First-principles data

Sr3TiCr2O9 [P3m1, no. 156], neutral vacant Sr site (site 1 of 2), 45-atom cell; PBEsol+DMFT; largest long-lived d-shell local moment in the paramagnetic state: 1.232 μB; max. instantaneous d moment: 2.080 μB
barium zincate [Pna21, no. 33]; HSE06 hybrid DFT; cell volume per atom: 17 Å3/atom; vs experiment: BaZnO2 (P3121): volume 16.84 Å³/atom (diffraction)
ordered Ga0.625Al0.375P0.625As0.375 [Pm, no. 6], neutral antisite As on the Al sublattice (site 2 of 3), 32-atom cell; HLE17; calculated max. energy gap near E_F: 0.675 eV; calculated gap between the highest occupied and lowest unoccupied levels: 0.000 eV
Mg2Pd3Sn3 [P63/mcm, no. 193], Pb incorporated on the Mg sublattice, 1 in 8; AM05; electronic density of states near the Fermi level (within about 0.4 eV): 0.354 states/eV per atom
Ba2MgAu4Ge3 [C222, no. 21]; r2SCAN meta-GGA; electronic density of states near the Fermi level (within about 0.4 eV): 0.415 states/eV per atom
MgIn2Ga2 [P4/mbm]; r2SCAN meta-GGA; unit cell dimension a: 7.300 Å; lattice constant c: 4.127 Å; ρ_calc: 5.941 g/cc; avg. NN distance r_NN: 2.748 Å; minimum distance between any two atoms: 2.557 Å
Cu3AsSe4(010) surface [Pmn21, no. 31], 13.4 Å film; HSE06 hybrid DFT (remark: doubtful: it includes the strain energy of another functional's geometry); surface formation energy: 0.4 J/m2
Au2In2BiSb [P-4m2], neutral In vacancy (site 2 of 2), 24-atom cell; DFT-LDA; electronic density of states near the Fermi level (within about 0.4 eV): 0.411 states/eV per atom
CePdGa6 [P4/mmm, no. 123], Ge incorporated on the Ga sublattice (next to 5 Ga), 1 in 24; DFT (PBEsol); substitutional energy: 0.2 eV
SrPd2InSn, (100) film, about 9 Å thick (on the ordered crystal's own axes), with Ge for the outermost Sn; HSEsol; work function: 3.7 eV
Tl2TiO3 [Pnma], (100) surface, 12.6 Å film; N12-SX; valence band maximum below the vacuum level: 5.5 eV
YSi2 [P6/mmm], Zn substituting for Si, 1 in 16; rVV10 (remark: doubtful: it includes the strain energy of another functional's geometry); substitutional energy: -0.8 eV
BaCa2LaAg4 [R-3m, no. 166], neutral antisite La on the Ag sublattice (next to 6 Ag, 3 Ba, 4 Ca and 1 La), 32-atom cell, from the pure elements; r²SCAN+D3(BJ)-ATM; ΔE_f: 1.6 eV
ordered In0.6Ga0.4P0.8Sb0.2(010) surface [Cm, no. 8], 6.2 Å film; r²SCAN+D3(BJ)-ATM (remark: doubtful: it includes the strain energy of another functional's geometry); surface formation energy: 0.8 J/m2
ordered Sc0.8Ga0.2N [Immm, no. 71]; DFT (PBEsol) (remark: without LO-TO splitting); highest Γ-point phonon frequency: 658 1/cm
ordered Mg0.75Zn0.25Te [Cm, no. 8]; DFT (PBEsol); cell volume per atom: 32 Å3/atom
FePd2Zn(110) surface [P4/mmm, no. 123], 7.8 Å film; DFT (PBEsol); avg. NN distance r_NN: 2.560 Å; distance between the top and bottom atomic planes of the slab: 6.154 Å; minimum distance between any two atoms: 2.498 Å
Zr2AlSi2, (100) film, about 8 Å thick (on the ordered crystal's own axes), with Sn for the outermost Al; HSE06 hybrid DFT; electronic density of states near the Fermi level (within about 0.2 eV): 0.323 states/eV per atom
Ba2AuO2Cl [R-3m], neutral Ba vacancy, 42-atom cell, from the pure elements; r²SCAN+D3(BJ); ΔE_f: 7.9 eV
SrYGa4 [I-4m2, no. 119], Ba incorporated on the Sr sublattice, 1 in 5; HSE06 hybrid DFT; substitutional energy: 0.3 eV
MgAu8Al2 [P-1, no. 2], neutral antisite Al on the Au sublattice (13-fold site), 33-atom cell, from the pure elements; DFT (PBEsol); ΔE_f: -0.3 eV
InSeO3F [P21/m, no. 11], P incorporated on the O sublattice (2-fold site), 1 in 12; r2SCAN meta-GGA; net spin magnetization integrated over the cell: 1 μB; largest local spin magnetic moment μ_spin: 0.453 μB
chalcopyrite silver aluminum sulfide [I-42d, no. 122], Sc incorporated on the Ag sublattice, 1 in 8; r2SCAN meta-GGA (remark: doubtful: the moment doesn't fit the electron count, so bands are partly filled on this k-mesh); net spin magnetization integrated over the cell: 1.737 μB; largest local spin magnetic moment μ_spin: 0.830 μB
TaNiP [Pnma], (010) surface, 7.1 Å film; TM (remark: doubtful: it includes the strain energy of another functional's geometry); surface formation energy: 2.7 J/m2
FePdSb4(010) surface [P21/c, no. 14], 12.7 Å film; DFT (PBEsol); surface formation energy: 0.6 J/m2
Sr3Au2Sn(101) surface [P4/mmm, no. 123], 10.8 Å film; DFT (PBEsol); work function: 3.1 eV
CsK2CdF5 [Immm, no. 71], neutral vacant F site (next to 1 Cd), 36-atom cell, from the pure elements; SevenNet-l3i5 (machine-learned potential); ΔE_f: 3.6 eV
HgAs2 [P-3m1], (11-20) surface, 9.2 Å film; optB88-vdW; EA: 4.1 eV
W3FeS4 [P-1, no. 2]; MACE-MPA-0 (machine-learned potential); compression modulus: 106 GPa
monoclinic Y2O3 [C2/m]; mBEEF; calculated max. energy gap near E_F: 4.791 eV; calculated gap between the highest occupied and lowest unoccupied levels: 4.791 eV; vs experiment: Y2O3 (Ia-3): band gap 5.6 eV (approximate)
MoPtNi2 [I-4m2], (100) surface, 3.6 Å film; DFT (PBEsol); work function: 5.2 eV
ZrVSi2O7 [C2, no. 5], neutral Zr self-interstitial, 33-atom cell; r2SCAN meta-GGA; net spin magnetization integrated over the cell: 7 μB; largest local spin magnetic moment μ_spin: 2.629 μB